{"compound": "Ba2SbI", "space_group": "I41/amd", "method": "r2SCAN+rVV10", "atomic volume [Å³/atom]": 44.5}
{"compound": "NaZnCrO5H", "space_group": "P212121", "method": "r2SCAN+rVV10", "magnetic moment per atom [μB per atom]": 0.00}
{"compound": "filled skutterudite Os4CeP12", "method": "GGA-PBEsol", "heat of formation [eV per atom]": -0.71}
{"compound": "Ga2O3", "space_group": "P21", "method": "r2SCAN meta-GGA", "high-frequency dielectric constant": 3.88, "lowest zone-centre optical mode frequency [1/cm]": 68, "ω_max(Γ) with LO–TO splitting [1/cm]": 788, "mean polar phonon frequency [1/cm]": 207, "observed": "Ga2O3 (β, C2/m): electronic permittivity 3.6"}
{"compound": "tetragonal BaO2", "method": "r2SCAN+rVV10", "atomic volume [Å³/atom]": 16.3, "observed": "volume 16.33 Å³/atom (diffraction)"}
{"compound": "Pa3Mo3Ga8", "space_group": "Immm", "method": "r2SCAN meta-GGA", "heat of formation [eV per atom]": -0.31}
{"compound": "Li3H2F", "space_group": "Immm", "method": "r2SCAN+rVV10", "theoretical density [g/cc]": 1.45, "signed distance to the hull of all other phases (positive above) [meV atom⁻¹]": 19, "cohesion energy [eV per atom]": 3.10}
{"compound": "K3P5N6F10", "space_group": "R-3", "system": "gap: G0W0", "method": "the Bethe-Salpeter equation (on r2SCAN's bands)", "lowest singlet exciton binding energy from the Bethe–Salpeter equation [eV]": 1.371, "energy separation from S_1 to the first bright excitonic state [meV]": 0.000, "energy spacing from the lowest singlet exciton (S_1) to the first nondark one [meV]": 0.000, "total oscillator strength per unit volume of the lowest-energy bright exciton [per nm³]": 4.44, "oscillator strength f of the lowest-energy bright exciton, maximized over light polarization [per nm³]": 6.7, "energy of the lowest singlet exciton relative to the lowest triplet [meV]": 232.0}